Simulation summary

When a Cu atom occupying a Zn lattice site (CuZn) in RuZn₆ (Fm3̄m, no. 225) (1 out of 24) is calculated with r2SCAN+SOC, the D(E) averaged from about 0.4 eV below to about 0.4 eV above EF is 0.324 states/eV per atom.
When the (110) surface of Ge3Si (I-42d) (4.0 Å film, hydrogen-capped) is calculated with HSE06, the ionization energy is 5.32 eV.
When a Sn atom occupying a Fe lattice site (SnFe) in LiFeW₂O₈ (C2/c, no. 15) (1 out of 4) is calculated with PBEsol (remark: not the ground state; doubtful: two programs disagree under PBEsol), the substitution energy E_sub is -1.38 eV.
We ran PBEsol on CsClF (I4/mmm, no. 139) and found that its V/N is 27.9 Å3/atom.
When an As atom occupying an O lattice site (AsO) in ScAl₂CNO (R3̄m, no. 166) (1 out of 8) is calculated with LDA (remark: doubtful: it includes the strain energy of another functional's geometry), the substitution energy E_sub is 8.54 eV.
When a (100)-oriented surface of BaCdAsF (P4/nmm, no. 129) (8.8 Å thick layer) is calculated with PBEsol, the mean NN distance is 2.602 Å, the distance between the top and bottom atomic planes of the slab is 6.749 Å and the min. internuclear distance is 2.518 Å.
When the (010) surface of ZnWO4 (P21/c) (7.0 Å film) is calculated with WC (remark: doubtful: the cells may differ in a second way, such as a distortion that only some of them made, so their differences needn't come from the stated change), the calculated Eg is 2.07 eV.
When the (100) surface of Cs2TlVSe4 (I-42m) (4.2 Å film) is calculated with HISS, the electron affinity is 2.91 eV.
We ran PET-OMat-S (machine-learned potential) on Mg4SnTe4Se (Cm) and found that its V/N is 34.9 Å3/atom.
We ran r2SCAN+rVV10 on a nanosheet of SnPtSe₄ (C2/m, no. 12) (1 layer thick) and found that its mean NN distance is 2.551 Å, its z_max − z_min of the atomic positions is 3.010 Å, its cell parameter a is 3.759 Å and its b is 6.494 Å.
As measured, ScRuSi (P-62m) has a = 6.851, c = 3.423 Å. When ScRuSi (P6̄2m, no. 189) is calculated with r2SCAN, the cell parameter a is 6.895 Å, the cell parameter along the c axis is 3.356 Å, the ρ is 6.278 g cm⁻³, the mean NN distance is 2.554 Å and the min. internuclear distance is 2.414 Å.
We ran PBEsol on the (101) surface of IrNiCu4 (P4/mmm) (10.1 Å film) and found that its D(E) averaged from about 0.2 eV below to about 0.2 eV above EF is 0.897 states/eV per atom.